Computed values

PET-MAD-S 1.6+D3(BJ) (machine-learned potential) gives CuNaSe in P4/nmm, no. 129 ((110) plane strained biaxially by +1.6%) a volume per atom of 18.3 Å^3/atom. Measurements on unstrained CuNaSe (P4/nmm) find a volume of 19.11 Å³/atom (diffraction).

DFT (PBEsol) gives TaNbMo2 in Pmmm a volume per atom of 16.3 Å^3/atom.

PBE0+D4 gives Zn2Cd4S5Te in P3m1, no. 156 (pressurized to 2 GPa) a calculated minimum direct energy gap of 1.825 eV.

DFT (r2SCAN) predicts that cubic perovskite NbSrO3 in Pm-3m, no. 221 (uniaxially strained by -1% along [110]) has a volume per atom of 13.1 Å^3/atom. In experiments on unstrained NbSrO3 (Pnma), the volume is 13.07 Å³/atom (diffraction).

DFT (PBE) predicts that PbPdAg2O4 in I-4m2, no. 119 has a volume per atom of 14.4 Å^3/atom.

DFT (PBEsol) predicts that AgO in P4_2/mmc, no. 131 ((001)-plane biaxial strain: +1.5%, cell clamped out of plane) has a lowest q = 0 optical phonon frequency ν_opt (minus sign if imaginary) of 121.3 cm^-1.

DFT (PBE) predicts that ZnZrP in P-62m, no. 189 (uniaxially strained by +1.2% along [0001]) has a volume per atom of 16.3 Å^3/atom.

DFT (r2SCAN) gives AuSn2Bi2 in C222 (on the lattice of AuSn2Sb2) a density of states N(E) averaged over approximately EF ± 0.2 eV of 0.465 states/eV per atom.

PET-OMAD-S (machine-learned potential) predicts that Cd2Mg3O5 in I4/mmm, no. 139 ((100)-plane biaxial strain: +2.4%, cell clamped out of plane) has an energy difference ΔE with respect to the unstrained lattice of 12.94 meV/atom and a mean in-plane stress (negative in compression) of 7.344 GPa.

DFT (r2SCAN) gives Sn2LaNaO6 in Fm-3m, no. 225 (pressurized to 2.5 GPa) (remark: doubtful) a hole conductivity effective mass (directional harmonic mean) of 1.185 m₀.

PET-MAD-S 1.6 (machine-learned potential) gives B2 ScMg in Pm-3m, no. 221 a volume per atom of 23.4 Å^3/atom.

rev-vdW-DF2 gives CuCoTe3 in C2/m, no. 12 ((001) plane strained biaxially by -1%) a density of states N(E) averaged over approximately EF ± 0.2 eV of 0.776 states/eV per atom, a spin polarization near the Fermi level of -20.09 %, a maximum local spin moment of 0.532 μB, an energy difference ΔE with respect to the unstrained lattice of 1.529 meV/atom and a mean in-plane stress (negative in compression) of -1.224 GPa.